formula; symmetry; system; method; remark; result; observed
rhombohedral BiSbTe3; R3m, #160; +2.25% uniaxial strain along [1-100]; PBE+D3(BJ); -; average strain perpendicular to the loading direction -0.743 %; -
orthorhombic In2AlN3; Immm, #71; -; mBJ; -; computed E_gap 1.89 eV; -
tetragonal AlPS4; P-42c, #112; +1% biaxial strain in the (001) plane; PET-MAD-S 1.6+D3(BJ) (machine-learned potential); -; "E(ε) − E(0) 0.955 meV atom⁻¹; average in-plane stress (σ_xx + σ_yy)/2 (tensile > 0) 0.619 GPa"; -
GeSi3C4; P3m1; -; GFN1-xTB (tight binding); -; reciprocal of the direction-averaged inverse hole effective mass 1.093 m_0; -
rhombohedral NiBr2; R-3m, #166; -; HSE06; -; computed E_gap 3.13 eV; band gap 3.5 eV (single crystal, 100 K, photoconductivity)
hexagonal ZrCl3; P63/mcm, #193; +1.5% uniaxial strain along [1-100]; WC; -; computed E_gap 0.00 eV; -
rhombohedral TlBiS2; R-3m, #166; at 2 GPa; r2SCAN; -; relative volume change -3.919 %; -
trigonal La2YLuO6; P3m1, #156; -0.5% uniaxial strain along [0001]; PBE; -; "E(ε) − E(0) 0.159 meV atom⁻¹; uniaxial stress (tension positive) -0.523 GPa"; -
tetragonal NiAg2Zn; P4/mmm, #123; -; PBEsol; -; "calculated density 9.948 g/cm^3; average nearest-neighbor distance ⟨d_NN⟩ 2.715 Å; cell length a 3.847 Å; unit-cell parameter c 3.833 Å; mean bond length between the Ag site and its 12 nearest neighbours 2.717 Å"; -
monoclinic Rb4Si2GeCS2; Cm, #8; +1.6% uniaxial strain along [100]; PET-OMAD-S (machine-learned potential); -; volume 27.4 A^3/atom; -
LaScTa2S8; Cm; -; HSE06; -; computed smallest direct gap 1.694 eV; -
orthorhombic HfTa2Ge6; C222, #21; -2% biaxial strain in the (100) plane; r2SCAN; -; "N(E) within ~0.2 eV of E_F 0.236 states/eV per atom; E(ε) − E(0) 17.54 meV atom⁻¹; average in-plane stress (σ_xx + σ_yy)/2 (tensile > 0) -8.680 GPa"; -
tetragonal GeSiS4; I-4, #82; +1.2% uniaxial strain along [110]; PBE; -; CBM effective mass 1.17 m_0; -
tetragonal Bi2RuScO6; P4/mmm, #123; -; PBEsol; -; E_form -1.54 eV per atom; -
monoclinic Y2HfTiO7; Cm, #8; -2% biaxial strain in the (010) plane; LDA+U; -; CBM effective mass 2.24 m_0; -
β-Sn; I41/amd, #141; -; PBEsol; -; volume 26.9 A^3/atom; volume 27.06 Å³/atom (298 K, diffraction)
cubic KCrF3; -; -; r2SCAN; -; "N(E) within ~0.2 eV of E_F 0.183 states/eV per atom; near-E_F spin polarization 100 %; maximum spin magnetic moment on a single atom 3.578 μB"; KCrF3 (monoclinic perovskite (I112/m), C2/m): ordered moment 3.34 μB (for Cr, 10 K, neutron powder diffraction)
SnGe3Si2N8; Pm; +2% biaxial strain in the (001) plane; MACE-MPA-0 (machine-learned potential); -; volume 12.9 A^3/atom; -
cubic Ba2ZrTiO6; Fm-3m, #225; +1.5% biaxial strain in the (001) plane; rigid-ion Morse (force field); -; "E(ε) − E(0) 4.938 meV atom⁻¹; average in-plane stress (σ_xx + σ_yy)/2 (tensile > 0) 3.737 GPa"; -
cubic LaAlO3; Pm-3m; +2.25% biaxial strain in the (001) plane; MACE-MPA-0+D3(BJ) (machine-learned potential); -; "E(ε) − E(0) 12.33 meV atom⁻¹; average in-plane stress (σ_xx + σ_yy)/2 (tensile > 0) 7.776 GPa"; -
ReMoO6; Amm2; -; r2SCAN; doubtful: it includes the strain energy of another functional's geometry; E_form -1.81 eV per atom; -
monoclinic SnMgO2; Pm, #6; at 16 GPa; r2SCAN+D3(BJ); -; volume 12.7 A^3/atom; -
NiCu9Al2; P-3m1; at 2.5 GPa; rev-vdW-DF2; -; computed E_gap 0.00 eV; -
tetragonal HfSiO4; I-4m2, #119; -; SevenNet-l3i5 (machine-learned potential); -; frequency of the lowest Γ-point optical mode (negative values denote imaginary frequencies) 101.6 1/cm; -